Crystal & Space group & Case & Method & Result & lab value \\
\hline
Cu2ZnGeTeSe3 & P1, triclinic & - & r2SCAN & volume per atom 23 Å^3/atom & - \\
ScAlWO6 & P-31c & - & MACE-MPA-0+D3(BJ) (machine-learned potential) & volume per atom 11 Å^3/atom & - \\
BaGa2H2 & P-3m1, trigonal & - & HSE06 & volume per atom 17 Å^3/atom & volume = 17.40 Å³/atom (diffraction) \\
Ag2O (argentous oxide) & Pnma, orthorhombic & - & MACE-MPA-0 (machine-learned potential) & E_form -0.1 eV atom⁻¹ & Ag2O (phase not stated): formation enthalpy = -31 kJ/mol (from decomposition to the elements) \\
Nb3MoRu2 & Cmmm, orthorhombic & -0.75% biaxial strain parallel to (001) & PBEsol & theoretical band gap 0.0 eV & - \\
MgYGaO4 & Imma & on the lattice of MgScGaO4 & HSE06 & theoretical band gap 4.9 eV & - \\
ordered Mg0.75Cd0.25Se & P-43m, cubic & - & r2SCAN & volume per atom 27 Å^3/atom & - \\
3R-tungsten(IV) selenide & - & - & r2SCAN+rVV10 & volume per atom 21 Å^3/atom & WSe2 (P63/mmc): volume = 20.26 Å³/atom (diffraction) \\
CaRuRhP2 & I-4m2, tetragonal & - & LAK & volume per atom 16 Å^3/atom & - \\
Ag2SrCdCl6 & R3, rhombohedral & - & GW (G0W0@r2SCAN) & theoretical lowest direct band-gap energy E_dir 4.380 eV & - \\
TaTiMoS6 & P3m1, trigonal & - & LDA & DOS within ~0.2 eV of EF 0.473 states/eV per atom & - \\
Heusler TiCu2Al & - & -0.8% biaxial strain parallel to (001) & EAM (force field) & volume per atom 15 Å^3/atom & unstrained TiCu2Al (Fm-3m): volume = 13.66 Å³/atom (diffraction) \\